{"compound": "Pd3Sb2", "space_group": "Ibam, no. 72", "method": "HSEsol", "electronic density of states near the Fermi level (within about 0.2 eV) [states/eV per atom]": 0.334}
{"compound": "Ag2RhAu", "space_group": "Cmmm", "method": "HSE06 hybrid DFT", "total magnetic moment per atom [μB per atom]": 0.30}
{"compound": "FeCo4Ni4 (001) surface", "space_group": "I4/mmm, no. 139", "system": "5.2 Å slab", "method": "HISS", "remark": "doubtful: it includes the strain energy of another functional's geometry", "surface formation energy [J m⁻²]": 1.16}
{"compound": "SnGeS3", "space_group": "P21/c, no. 14", "method": "HSE06@PBE", "computed lowest direct band-gap energy E_dir [eV]": 2.370, "experiment": "band gap = 2.23 eV"}
{"compound": "HfTaFe4", "space_group": "F-43m", "method": "DFT (PBEsol)", "elastic tensor component C44 [GPa]": 106.1, "largest atomic spin magnetic moment [μB]": 1.637, "ν_VRH": 0.308}
{"compound": "Ta3RhCo8", "space_group": "P2/m, no. 10", "system": "Nb-on-Ta substitution (next to 10 Co and 2 Rh), 1/6 substitution", "method": "DFT (PBEsol)", "ΔE_sub [eV]": 0.27}
{"compound": "SrAl12", "space_group": "C2/m, no. 12", "system": "Zn-on-Al substitution (site 3 of 3), 1/24 substitution", "method": "BEEF-vdW", "electronic density of states near the Fermi level (within about 0.4 eV) [states/eV per atom]": 0.415}
{"compound": "LaYOs4", "space_group": "F-43m, no. 216", "system": "neutral Y vacancy, 48 atoms per supercell", "method": "r2SCAN meta-GGA", "average outward displacement of the defect's nearest neighbors [Å]": 0.007, "largest displacement magnitude among host-lattice atoms [Å]": 0.382}
{"compound": "La3Ag3In", "space_group": "P-1", "method": "HSE06 hybrid DFT", "electronic density of states near the Fermi level (within about 0.4 eV) [states/eV per atom]": 0.826}
{"compound": "Hf2NbCN2", "space_group": "I4mm, no. 107", "method": "rev-vdW-DF2", "remark": "doubtful: it includes the strain energy of another functional's geometry", "E_form [eV atom⁻¹]": -1.50}
{"compound": "InAuCuBi (11-20) surface", "space_group": "P3m1, no. 156", "system": "6.5 Å slab", "method": "MS-PBEl", "electronic density of states near the Fermi level (within about 0.2 eV) [states/eV per atom]": 0.518}
{"compound": "OsOBrCl", "space_group": "C2/c, no. 15", "method": "r2SCAN+D3(BJ)", "ρ [g/cm^3]": 6.693, "nearest-neighbor distance averaged over all atoms [Å]": 2.159, "length of lattice vector a [Å]": 5.206, "cell parameter along the b axis [Å]": 11.72, "lattice parameter c [Å]": 5.230, "lattice angle β of the conventional cell [°]": 90.50}